Calculated properties

AlGa₃Sb₄ in P-43m, -3.6% biaxial strain parallel to (110); PBE+D3(BJ); calculated band-gap energy: 0.00 eV
In4AlGaAs2Sb4 in Cm, +0.5% biaxial strain in the (010) plane; PET-MAD-S 1.6 (machine-learned potential); volume per atom: 30.8 A^3/atom
YScAs₂ in P4/mmm; MACE-MPA-0 (machine-learned potential); lowest zone-centre optic mode frequency (negative when imaginary): 83.12 cm^-1
Pb₃CdSSe₃ in R3m; mBJ; electron effective mass m*: 0.20 m_0
vacancy-ordered double perovskite Cs₂HfI₆; r2SCAN; calculated band-gap energy: 2.50 eV
K₂NaAlF₆ in Fm-3m, +2% (111) biaxial strain, out-of-plane dimension fixed; PBEsol (remark: without LO-TO splitting); highest Γ-point phonon frequency: 556 cm^-1 [measured: unstrained K2NaAlF6 (Fm-3m): highest zone-centre phonon 590 cm⁻¹ (infrared band)]
Ti₂Te₃S, 2D sheet, +3% in-plane biaxial strain; WC (remark: doubtful); average DOS within approximately ±0.2 eV of the Fermi level: 0.479 states/eV per atom
Cd₅SeTe₄ in R3m; PBEsol; E_form: -0.40 eV per atom
ScYO3 in R-3; SevenNet-0 (machine-learned potential); Voigt–Reuss–Hill shear modulus: 62.49 GPa; polycrystalline Young's modulus (Hill): 165.0 GPa; elastic modulus C11: 258.5 GPa; elastic modulus C12: 135.7 GPa; elastic modulus C13: 102.7 GPa; elastic modulus C33: 200.2 GPa
Zr3Al3C5 in P63/mmc; PBE (remark: doubtful: it includes the strain energy of another functional's geometry); E_form: -0.61 eV per atom
Sb₃Ga₂P₄As in R3m; LAK (remark: doubtful: it includes the strain energy of another functional's geometry); E_form: 0.02 eV per atom
Cd3SeTe2 in P63mc; PBE; lowest zone-centre optic mode frequency (negative when imaginary): 13.55 cm^-1
Mg3Ag2S4 in P-43m; PBEsol (remark: doubtful); ε∞ (isotropic average): 6.255; direction-averaged n(0): 2.501
MoAg in Cmmm, -1.2% biaxial strain parallel to (010); PBE; average DOS within approximately ±0.2 eV of the Fermi level: 0.706 states/eV per atom; mean carrier speed at the Fermi energy: 5.657 10⁵ m/s
ScVH₂ in Pmmm; PBE; calculated density: 3.902 g cm⁻³; mean nearest-neighbour distance: 1.846 Å; length of lattice vector a: 2.921 Å; length of lattice vector b: 3.071 Å; cell length c: 4.646 Å; ⟨dNN⟩ (V site, 4-fold coordination): 1.795 Å
Fe₅Co in P-3m1; r2SCAN; average DOS within approximately ±0.2 eV of the Fermi level: 0.766 states/eV per atom; spin polarisation of the electronic states near the Fermi level: -65.74 %; maximum spin magnetic moment on a single atom: 2.747 μB
HfNb₂TiO₈ in Pm, -2.4% uniaxial deformation along [100]; r2SCAN; longest Ti bond length in the first coordination shell: 2.022 Å; avg. transverse strain εT: 0.928 %
La2TiRuO6 in P4/mmm; PW91; average DOS within approximately ±0.2 eV of the Fermi level: 0.252 states/eV per atom
FePtNi₆ in P4/mmm; r2SCAN; magnetic moment: 0.95 μB/atom
Pb₂Si₄As₃P₃, 2D sheet, at the lattice parameters of Si₄Ge₂As₃P₃; PBE (remark: doubtful); ionization potential: 4.96 eV
rutile MoO₂ in P4₂/mnm, +3.6% uniaxial deformation along [001]; CHGNet 0.3.0 (machine-learned potential); E(ε) − E(0): 7.173 meV atom⁻¹; longitudinal stress in uniaxial tension (+) or compression (−): 4.740 GPa
alpha-PbSnF₄; r2SCAN+rVV10; E_form: -2.55 eV per atom
HfSSe in P3m1, +2.4% shear strain between [11-20] and [1-100]; PBE+D3(BJ) (remark: doubtful: the gap is so narrow that the bands may be crossed or inverted); calculated smallest direct gap: 0.787 eV
Nb₂O₅ in Pmmn; PBE+D3(BJ); volume per atom: 14.1 A^3/atom [measured: Nb2O5 (C2/c): volume 11.91 Å³/atom (diffraction)]
21R-SiC, +0.8% biaxial strain parallel to (0001); vdW-DF-C09; electron effective mass m*: 0.44 m_0 [measured: unstrained SiC (phase not stated): electron mass 0.6 m_e]
CaZnAsI in P3m1; r2SCAN+D3(BJ); calculated band-gap energy: 0.17 eV
Pb₂OF₅ in C2/m, at the lattice parameters of Sn₂OF₅; PBEsol; calculated band-gap energy: 0.87 eV
Ba₂TiMoO₆ in P4/mmm, -1% biaxial strain parallel to (001); PET-OMAD-S (machine-learned potential); volume per atom: 12.6 A^3/atom
PbSi₉ in I-4m2; PW91; E_form: 0.14 eV per atom
SnGeC₁₄ in P-4m2; PBE+D3; calculated band-gap energy: 1.68 eV
RbPbI₂Br in Pmmm; PBEsol+D3(BJ); mh* (harmonic average over directions): 0.339 m_0
In₉Al₂GaTe₃Se₉ in P31m, -1% biaxial strain parallel to (0001); PBE+D3(BJ); calculated band-gap energy: 0.70 eV